Computed values

zinc-blende MnTe by DFT-r2SCAN → unit-cell parameter a 6.380 angstrom, crystallographic density Dx 4.668 g/cm^3, average nearest-neighbor distance 2.763 angstrom; vs measured: a = 6.338 Å (α, zinc blende, 298 K); MnTe (hexagonal, P63/mmc): density = 6 g/cm³ (298 K)
Si6CSn2Ge3 in C2, +1.6% biaxial strain in the (001) plane by HISS → cell volume per atom 20.8 A^3/atom
hexagonal Cu1 La2 Si3 in P6̄m2, hexagonal by DFT-PBEsol (remark: doubtful) → e-ph coupling constant 0.448
tetragonal Ga1 Ru2 W1 in P4/mmm, tetragonal by DFT-HSE06 → near-Fermi-level density of states (DOS, window half-width ≈ 0.2 eV) 0.444 states/eV per atom, mean magnitude of the group velocity on the Fermi surface 6.229 10⁵ m/s, G_VRH 121.8 GPa, Hill-averaged Young's modulus 319.7 GPa, C11 397.6 GPa, C12 215.0 GPa
cubic Hf1 In1 Li1 Pd1 in F4̄3m, cubic by SevenNet-l3i5 (machine-learned potential) → min. optical phonon freq. at Γ (imag. as negative) 127.0 1/cm
Hf2PdAl3 in R-3m by WC → near-Fermi-level density of states (DOS, window half-width ≈ 0.2 eV) 0.871 states/eV per atom
tetragonal Nb1 Pt1 Si1 in P4/nmm, tetragonal by DFT-PBEsol → near-Fermi-level density of states (DOS, window half-width ≈ 0.2 eV) 0.500 states/eV per atom, G_VRH 98.48 GPa, Hill-averaged Young's modulus 258.4 GPa, C11 311.2 GPa, C12 219.1 GPa, C13 147.4 GPa
trigonal Cs1 Se2 Y1 in P3̄m1, trigonal by DFT-HSE06 → theoretical band gap Eg 2.83 eV
Ti2Mo2C3 in C2/m, on the lattice of Ti2Cr2C3 by PBEsol+DMFT → largest local d moment surviving at long times in the paramagnet 0.071 μB, largest unscreened (instantaneous) d-shell local moment 1.710 μB, quasiparticle mass enhancement 1.082
tetragonal Au3 Hf2 Pd1 in P4mm, tetragonal by HISS → cell volume per atom 17.9 A^3/atom
CdCN2 in R-3m, -1.5% uniaxial strain along [11-20] by PET-OMat-S (machine-learned potential) → cell volume per atom 13.6 A^3/atom; vs measured: unstrained CdCN2 (R-3m): volume = 13.10 Å³/atom (diffraction)
orthorhombic Br1 Ca1 Cl1 I2 Rb2 in Immm, orthorhombic by DFT-HSE06 (remark: doubtful: the cell and its end members may not have kept one structure) → energy of mixing ΔE_mix (reference states: Rb₂CaCl₂I₂ and Rb₂CaBr₂I₂, both in space group I4/mmm) 0.431 meV atom⁻¹
AgHg2InSeS3 in Cm by MACE-MPA-0+D3(BJ) (machine-learned potential) → bulk modulus B 52 GPa
TiSe2 in P63mc, -1.6% biaxial strain in the (0001) plane by optB88-vdW → cell volume per atom 22.4 A^3/atom; vs measured: unstrained TiSe2 (P-3m1): volume = 21.60 Å³/atom (diffraction)
trigonal Cd1 Pb4 S6 Sn1 in P3̄m1, trigonal by DFT-PBEsol → bulk modulus B 64 GPa
orthorhombic Ga4 Hg1 La2 Pd2 Zn1 in C222, orthorhombic by DFT-PBEsol → cell volume per atom 19.7 A^3/atom
orthorhombic Cr2 Ir6 Mo1 Zn3 in Cmmm, orthorhombic by DFT-PBEsol → cell volume per atom 13.5 A^3/atom
triclinic F2 O2 Pt1 in P1̄, triclinic by r2SCAN+rVV10 → formation energy -0.81 eV atom⁻¹
PbSn4Se5 in C2/m by DFT-PBEsol → formation energy -0.47 eV atom⁻¹
trigonal Al2 Ga2 P3 Sb1 in P3m1, trigonal by GFN1-xTB (tight binding) (remark: without LO-TO splitting) → top zone-centre optical mode 383 1/cm
orthorhombic Al4 Ga3 Zn1 in Imm2, orthorhombic by DFT-PBEsol → bulk modulus B 70 GPa
ZrIrAgIn in F-43m by TM → cell volume per atom 17.9 A^3/atom
rhombohedral In2 O3 in R3̄, rhombohedral by DD-r2SCANH → theoretical band gap Eg 3.71 eV; vs measured: In2 O3 (cubic bixbyite, Ia-3): band gap = 2.9 eV
monoclinic Cl1 I5 Ir2 P3 Rh1 in Cm, monoclinic by HISS → theoretical band gap Eg 1.05 eV
monoclinic Cl3 La2 Y1 in C2/m, monoclinic by r2SCAN+D3(BJ) (remark: doubtful: the reference from which the result counts may be unsound) → energy of mixing ΔE_mix (reference states: YCl and LaCl, both in space group R3̄m) -31.72 meV atom⁻¹
Ti2ZrRh in P4/mmm by DFT-PBEsol → bulk modulus B 138 GPa
tetragonal As1 La2 S1 in P4/mmm, tetragonal by PET-OMAD-S (machine-learned potential) (remark: without LO-TO splitting) → top zone-centre optical mode 193 1/cm
tetragonal Ag1 Mg4 Pd1 in P4/mmm, tetragonal by MACE-MPA-0 (machine-learned potential) (remark: doubtful: it relaxed to a cell whose proportions differ from the given one's by over 8%) → G_VRH 22.39 GPa, Hill-averaged Young's modulus 58.78 GPa, C11 67.64 GPa, C12 52.75 GPa, C13 46.59 GPa, C33 53.45 GPa
rhombohedral Na1 S2 Sc1 in R3̄m, rhombohedral by DFT-PBEsol → cell volume per atom 19.7 A^3/atom
ringwoodite (Mg₂SiO₄), +3% uniaxial strain along [111] by PBEsol+D3(BJ) → cell volume per atom 9.5 A^3/atom; vs measured: unstrained Mg2SiO4 (Fd-3m): volume = 9.36 Å³/atom (diffraction)
Rb2PbZnF6 in Fm-3m, on the lattice of Rb2CdZnF6 by DFT-HSE06 → theoretical smallest direct gap 6.161 eV
tetragonal Ge1 Si5 Sn4 in I4̄m2, tetragonal by DFT-r2SCAN (remark: without LO-TO splitting) → top zone-centre optical mode 368 1/cm